Calculated properties

NbTa3AsP3 (Cm) | MS1 | computed E_gap: 0.0 eV
Sn3Si5 (P-43m) | vdW-DF-cx | formation enthalpy: 0.1 eV atom⁻¹
RhHf3 (Fm-3m) | HSE06 | electronic density of states near the Fermi level (within about 0.2 eV): 1.106 states/eV per atom | average Fermi velocity: 4.376 10⁵ m/s
PdCoP (P4/nmm) | r2SCAN (remark: without LO-TO splitting) | top zone-centre optical mode: 450 1/cm
PtCoGeSi (Pmc2_1) | MACE-MPA-0 (machine-learned potential) | cell volume per atom: 14 Å3/atom
Mg2ZnAl (P63/mmc) | PET-OMat-S (machine-learned potential) (remark: without LO-TO splitting) | top zone-centre optical mode: 279 1/cm
SrKSb (P4/nmm) | WC (remark: doubtful) | harmonic average of the effective mass of holes over crystal directions: 0.946 m0
SrAlAgSn2 (I-4m2) | PBEsol (remark: without LO-TO splitting) | top zone-centre optical mode: 234 1/cm
ZrIr2Zn (P4/mmm) | vdW-DF2 | formation enthalpy: -0.8 eV atom⁻¹
Zn3CdSe4 (R3m) | CAM-B3LYP | computed minimum direct band gap: 4.344 eV; vs experimental value: Zn3CdSe4 (alloy, F-43m): band gap 2.46 eV (film, 15 K, photoluminescence)
L12 Pt3Zr | PBEsol | cell volume per atom: 16 Å3/atom; vs experimental value: volume 15.88 Å³/atom (diffraction)
Pd2AgZn (P4/mmm) | PBEsol | formation enthalpy: -0.4 eV atom⁻¹
ZnP2 (Pna21) | LDA | formation enthalpy: -0.3 eV atom⁻¹; vs experimental value: ZnP2 (phase not stated): formation enthalpy -24.3 kcal/mol (298 K)
ScK2SbTe2S2 (P2/m) | optB86b-vdW | harmonic average of the effective mass of holes over crystal directions: 0.407 m0
Ga3Os (P4_2/mnm), (001) plane strained biaxially by +1.2% | r2SCAN | cell length a: 6.561 Å | length of lattice vector c: 6.702 Å | crystallographic density Dx: 9.195 g/cm^3 | average nearest-neighbor distance: 2.470 Å | minimum distance from Os to its nearest neighbors: 2.462 Å | longest Os–neighbour distance in the first coordination sphere: 2.988 Å
Ir7Nb (Fm-3m) | OFR2 | cell volume per atom: 14 Å3/atom
GaV4Ge (P4/mmm) | SevenNet-l3i5 (machine-learned potential) | lowest optical phonon frequency at Γ (imaginary shown as negative): 107.4 1/cm
AgTi2 (I4/mmm), [100] axis strained uniaxially by -1% | LDA | lowest optical phonon frequency at Γ (imaginary shown as negative): 130.0 1/cm
In5Ag (P4/mmm) | r2SCAN (remark: without LO-TO splitting) | top zone-centre optical mode: 108 1/cm
CoLaO3 (R-3c) | r2SCAN | cell length a: 5.423 Å | length of lattice vector c: 12.97 Å | crystallographic density Dx: 7.414 g/cm^3 | average nearest-neighbor distance: 2.023 Å | average distance between Co and its 6 nearest neighbours: 1.926 Å; vs experimental value: a = 5.439, c = 13.162 Å (rhombohedral perovskite, powder, from nitrate gel, fired at 600 C, XRD), density 7280 kg/m³ (298 K, from lattice constants)
Ba4H4AtCl3 (I4mm) | HSE06 (remark: doubtful: it includes the strain energy of another functional's geometry) | mixing energy relative to BaHAt and BaHCl in the P4/nmm structure: 39.88 meV atom⁻¹
ScSeF (C2/m), +0.75% biaxial strain in the (001) plane | rVV10 (remark: without LO-TO splitting) | top zone-centre optical mode: 373 1/cm
Zn2GaNO2 (Cmc21) | r2SCAN+rVV10 (remark: doubtful: it includes the strain energy of another functional's geometry) | formation enthalpy: -1.4 eV atom⁻¹
TiMoN (P4/nmm) | optB86b-vdW | formation enthalpy: -1.2 eV atom⁻¹
In2CsClBr2 (I4/mmm) | r2SCAN (remark: without LO-TO splitting) | top zone-centre optical mode: 131 1/cm
NbHfZr2Se8 (C2/m) | r2SCAN+rVV10 | cell length a: 12.39 Å | lattice parameter b: 7.401 Å | length of lattice vector c: 8.912 Å | crystallographic density Dx: 6.134 g/cm^3 | average nearest-neighbor distance: 2.640 Å | β (conventional cell): 134.0 degrees
NbRb3Se3Te (R3m) | HSE06 | harmonic average of the effective mass of holes over crystal directions: 1.530 m0
SnCo2Ge2 (P-3m1) | PBEsol | formation enthalpy: -0.1 eV atom⁻¹
LaSF (Pnma) | r2SCAN | lowest optical phonon frequency at Γ (imaginary shown as negative): 46.75 1/cm | average lattice thermal conductivity at room temperature: 5.359 W/mK | κl,avg (300 K, no isotope scattering): 5.364 W/mK
MoTa3 (Immm), same cell size and shape as Zr3Mo | HSE03 | computed E_gap: 0.0 eV
Li3PTeSe3 (Cm), (100) plane strained biaxially by +1.5% | BLYP | computed E_gap: 1.4 eV
GaZn2Nb (P4/mmm) | PBEsol | electronic density of states near the Fermi level (within about 0.2 eV): 0.215 states/eV per atom | average Fermi velocity: 7.307 10⁵ m/s | arithmetic mean of the Voigt and Reuss shear moduli: 88.64 GPa | polycrystalline Young's modulus (Hill): 220.3 GPa | c11: 251.2 GPa | c12: 97.37 GPa